Calculated properties

TaRhPb (space group F-43m) | GW (G0W0@HSE06) | computed smallest direct gap: 2.164 eV
AgCuHfSe3 (space group Cmcm) | optB88-vdW | formation energy: -0.73 eV per atom
SrLaAl2Si2 (space group P-3m1) | DFT-HSE06 | bulk modulus: 66 GPa
LaTaO4 (space group Cmc21), -3.6% biaxial strain in the (010) plane, other dimensions held | DFT-r2SCAN | static dielectric constant: 33.3; vs lab value: unstrained LaTaO4 (monoclinic P21/c): static permittivity 21.2 (ceramic, 300 K, infrared reflectivity fit)